Simulation summary

Task: estimate the PBE result for trigonal La3 O6 Y1 (P3m1) (-2% [1-100] uniaxial strain).
Answer: lattice constant a 3.841 Å, lattice constant c 12.28 Å, density 6.259 g/cm³, mean distance to the nearest neighbour 2.361 Å, shortest distance from La to its first shell of neighbours 2.325 Å and longest distance from La to its first shell of neighbours 2.720 Å

Q: What does TPSS give for Mg4ZrN4 (P-43m) (+0.5% biaxial strain in the (001) plane)?
A: The electron effective mass is 0.36 m_e.

Q: What does PBE give for TiSi2TaC4 (P3m1) (+3% uniaxial strain along [0001], other dimensions held)?
A: The mean distance to the nearest neighbour is 1.979 Å, the shortest distance from Ti to its first shell of neighbours is 2.033 Å and the longest distance from Ti to its first shell of neighbours is 2.166 Å.

Q: What does CHGNet 0.3.0 (machine-learned potential) give for monoclinic Al1 Cu3 In2 O6 (C2/m) (+1% [100] uniaxial strain)?
A: The volume is 12.8 Å³/atom.

Task: estimate the PET-OMAD-S (machine-learned potential) result for rhombohedral Ge1 O8 Ti3 (R3m) (under biaxial strain of +3.6% in the (0001) plane, other dimensions fixed).
Answer: energy relative to the unstrained cell 37.17 meV/atom and mean in-plane stress, positive in tension 6.634 GPa

Task: estimate the r2SCAN result for monoclinic C2 N2 S2 Sr1 (C2/c) (-3% (001) biaxial strain).
Answer: longest distance from S to its first shell of neighbours 1.616 Å and strain normal to the (001) plane 2.066 %

Q: What does PBEsol give for monoclinic Ag3 Au2 In5 Sn2 (Cm)?
A: The density of states within about 0.4 eV of the Fermi level is 0.367 states/eV per atom.

Q: What does PBEsol give for cubic Ni2 Ti1 Zn1 (Fm-3m)?
A: The elastic constant C44 is 104.2 GPa and the Poisson's ratio (Hill average) is 0.359.

Task: estimate the PBE+U result for monoclinic Co2 Mo1 O8 W1 (C2/m).
Answer: largest spin moment on one atom 2.740 μB

Task: estimate the PET-OMat-S (machine-learned potential) result for orthorhombic As2 Ge1 Mg1 (Pna21) (remark: without LO-TO splitting).
Answer: highest zone-center phonon 282 cm-1

Experimentally, unstrained AlN (wurtzite, P63mc) has a band gap of 6.2 eV (298 K).
Q: What does GW (G0W0 from PBE) give for wurtzite AlN (P63mc) (+1% biaxial strain in the (10-10) plane)?
A: The calculated band gap is 5.51 eV.

In the lab, Al (Fm-3m) shows a volume of 16.60 Å³/atom (diffraction).
Task: estimate the EAM (force field) result for body-centered cubic Al.
Answer: volume 16.9 Å³/atom

Q: What does MACE-MPA-0 (machine-learned potential) give for trigonal Co1 Ir2 Si6 (P-3m1)?
A: The bulk modulus is 176 GPa.

Task: estimate the PBE result for Li2PdI6 (I4/mmm).
Answer: volume 36.3 Å³/atom

Task: estimate the r2SCAN result for triclinic Ge3 N16 Si6 Sn3 (P1).
Answer: volume 12.3 Å³/atom

Q: What does PBE give for NaLiNb2O6 (R3)?
A: The electron effective mass is 1.18 m_e.

Task: estimate the PET-OMat-S (machine-learned potential) result for rhombohedral Rh1 Ru3 (R-3m).
Answer: volume 13.9 Å³/atom

In the lab, Fe (γ, Fm-3m) shows an ordered moment of 0.7 μB (for Fe, neutron diffraction).
Task: estimate the PBE result for Fe (I4/mmm).
Answer: density of states within about 0.4 eV of the Fermi level 1.282 states/eV per atom and largest spin moment on one atom 1.556 μB

Task: estimate the MACE-MPA-0 (machine-learned potential) result for tetragonal B2 Ge1 Lu1 Ni2 (I4/mmm) (remark: doubtful: it relaxed to a cell whose proportions differ from the given one's by over 8%).
Answer: formation energy -0.13 eV/atom

Task: estimate the PBEsol result for tetragonal Nb1 S5 Ta1 (I4mm) (external pressure of 2 GPa).
Answer: density of states within about 0.2 eV of the Fermi level 0.416 states/eV per atom

Task: estimate the HSE06@PBE result for α-quartz-type CO2.
Answer: calculated smallest direct gap 8.769 eV

Task: estimate the LDA result for rhombohedral As1 B1 Ga1 Sb1 (R3m) (external pressure of 5 GPa).
Answer: lattice constant a 3.218 Å, lattice constant c 23.99 Å, density 6.422 g/cm³, mean distance to the nearest neighbour 2.196 Å, shortest distance from As to its first shell of neighbours 1.969 Å and longest distance from As to its first shell of neighbours 1.969 Å

Task: estimate the MACE-MPA-0 (machine-learned potential) result for a sheet of NbSeTe (+1% biaxial strain in its plane).
Answer: energy relative to the unstrained cell 2.168 meV/atom and mean in-plane stress, positive in tension 0.935 N/m

Task: estimate the SCAN result for Ru3Pt (Imm2) (+0.75% biaxial strain in the (001) plane).
Answer: density of states within about 0.2 eV of the Fermi level 1.047 states/eV per atom and mean Fermi velocity 4.037 10⁵ m/s